Computed values

Experiment gives bulk KF (Fm-3m) a band gap of 11.0 eV. We ran PBE+D3 on a (001)-oriented rock-salt potassium fluoride surface (5.4 Å film) and found that its theoretical smallest direct gap is 5.063 eV.

When a (100)-oriented Si3C2Ge surface [Imm2] (8.0 Å film) is calculated with DFT-r2SCAN, the theoretical smallest direct gap is 0.486 eV.

When the (100) surface of Te8S [C2] (14.7 Å film) is calculated with DFT-PBEsol, the theoretical smallest direct gap is 0.501 eV.

We ran HSE06@PBE on InGaAlAs3 [P63mc] and found that its theoretical smallest direct gap is 0.829 eV.

When strontium bromide [Pnma] is calculated with HSE06@PBE, the theoretical smallest direct gap is 5.510 eV.

When HfZrS2Se2 [P2/m] is calculated with PBE0@PBE, the theoretical smallest direct gap is 2.107 eV.

We ran DFT-HSE06 on a (11-20)-oriented CdHgTe2 surface [P3m1] (11.7 Å film) and found that its theoretical smallest direct gap is 1.508 eV.

Experiment gives bulk C (diamond, Fd-3m) a smallest direct gap of 7.3 eV. We ran PBE0@PBE on the (111) surface of C [Fd-3m] (4.1 Å film, hydrogen-capped) and found that its theoretical smallest direct gap is 4.523 eV.

When the (001) surface of InGaAlN3 [P21] (9.8 Å film) is calculated with PBE0@PBE, the theoretical smallest direct gap is 3.485 eV.

When a two-dimensional (2D) nanosheet of ZrSnS4 [P2/m] (2 layers) is calculated with DFT (LDA) (remark: doubtful: the gap is so narrow that the bands may be crossed or inverted), the theoretical smallest direct gap is 0.775 eV.

Experiment gives K3Sb (cubic, Fm-3m) a band gap of 1.4 eV (p-type photocathode). When a (110)-oriented cubic potassium antimonide surface (11.9 Å film) is calculated with HSE06@PBE, the theoretical smallest direct gap is 0.866 eV.

In experiments on InP (P63mc), the band gap is 1.42 eV (nanostructure, 300 K, photoluminescence). When the (11-20) surface of wurtzite InP [P63mc] (8.4 Å film) is calculated with HSE06@PBE, the theoretical smallest direct gap is 2.122 eV.